First-principles data

- As8 In7 S32 V1 [I-4]: r2SCAN+rVV10 bulk elastic modulus 23 GPa
- Ag2 Mg1 S4 Sn1 [P-42m]: r2SCAN formation enthalpy -0.65 eV per atom
- Ge1 Na2 O1 S2 [Cmc21]: r2SCAN net magnetic moment μ 0.00 μB per atom
- Ag1 Cu2 La2 [Cmmm], (010) face: r2SCAN work function φ 3.49 eV
- B2 Ge1 Ni1 O6 [R-3], (10-14) face: r2SCAN+U γ_surf 0.97 J/m^2
- Bi1 Sb2 Te3 [P-3m1]: r2SCAN atomic volume 34.6 Å^3/atom
- MgBeSe2 [I-42d], Li on Be's site: the study of a defect (r2SCAN, against HSE06's band edges, with one trapped carrier's self-interaction removed) E_f(defect) at EF = (EV + EC)/2 for the most favorable chemical potentials -0.03 eV
- Sc2GeTe [R-3m], (10-14) surface: the study of adsorption in HSE06 (starting from r2SCAN's structures) adsorption energy E_ads of O at the HSE06 level -0.735 eV
- pseudobrookite CoTi2O5: r2SCAN+rVV10 calculated band gap Eg 1.29 eV
- Hf16 Ni1 Zr16 [P4/mmm], without spin polarization: r2SCAN formation enthalpy 0.08 eV per atom
- Ta5GeSi2 [I4/mcm]: r2SCAN modulus of rigidity (G) 138 GPa, tensile modulus 344 GPa
- Co1 Mg7 Mo16 O32 [I-42m]: r2SCAN+U formation enthalpy -2.19 eV per atom
- Bi4 Sc5 Se1 [I4/mmm]: r2SCAN+rVV10 γ (most stable face and termination) 0.61 J/m^2, work function Φ for the most stable facet and termination 3.99 eV
- Cr1 Fe3 O16 V4 [C2], (010) face: r2SCAN+U γ_surf 0.65 J/m^2
- La1 Lu1 O3 [Pnma]: r2SCAN high-frequency dielectric constant 4.35, wavenumber of the lowest optical phonon at the Γ point 75 cm⁻¹, highest zone-centre phonon wavenumber with the longitudinal-optical (LO) correction 623 cm⁻¹
- K1 Sb1 Zn1 [P63/mmc]: r2SCAN+rVV10 atomic volume 30.3 Å^3/atom [measured: volume 31.24 Å³/atom (diffraction)]
- chalcopyrite AuInTe2: r2SCAN+rVV10 theoretical density 7.18 g/cm³, signed distance to the hull of all other phases (positive above) 41 meV/atom, cohesive energy (E_coh) 3.11 eV per atom
- B2 TiCo [Pm-3m]: r2SCAN+rVV10 mean formation energy of a set of vacancies 2.11 eV
- Mn3Ga4 [C2/m], (11-2) surface: r2SCAN γ_surf 1.04 J/m^2
- Ag4 Pd3 [R-3m], (10-17) face: r2SCAN work function φ 4.72 eV
- Ba1 Cu3 Si2 [Cmcm]: r2SCAN net magnetic moment μ 0.00 μB per atom
- Sc3AlSi2 [Cmcm], (010) surface: r2SCAN+rVV10 work function φ 3.03 eV
- Sn2Sb2Se5 [P-3m1]: HSE06+D3 calculated direct gap Eg^dir 0.27 eV, calculated band gap in the presence of spin-orbit coupling 0.20 eV, theoretical density 6.27 g/cm³, signed distance to the hull of all other phases (positive above) 35 meV/atom
- Mo2 Nb3 Ta2 [R-3m], (10-14) face: r2SCAN γ_surf 2.83 J/m^2
- Nb1 P1 Se1 Ti1 [R3m], without spin polarization: r2SCAN atomic volume 17.4 Å^3/atom
- Au1 Cu1 Ga2 O4 [P-6m2]: r2SCAN modulus of rigidity (G) 63 GPa, tensile modulus 169 GPa
- scheelite-type SrMoO4 [I41/a]: HSE06 calculated direct gap Eg^dir 5.24 eV
- Ge1 Sc1 Se3 [R-3]: r2SCAN+rVV10 calculated band gap Eg 1.35 eV
- I1 Mn1 S1 [Pmmn]: r2SCAN+rVV10 atomic volume 26.2 Å^3/atom
- Ga1 Gd1 Pd2 [Pnma]: r2SCAN (remark: the magnetic order is undecided) largest atom-resolved magnetic moment 7.10 Bohr magnetons, magnetization 1.16 T, magnitude of the spin polarization at the Fermi level 2 %, ferromagnetic stabilization energy relative to the lowest competing magnetic order 0.0 meV per magnetic atom
- In2 Si1 Te6 [C2/c]: r2SCAN+rVV10 net magnetic moment μ 0.00 μB per atom
- Sb2 Se3 [Pnma]: HSE06+D3 formation enthalpy -0.28 eV per atom [measured: formation enthalpy -127.7 kJ/mol (298 K)]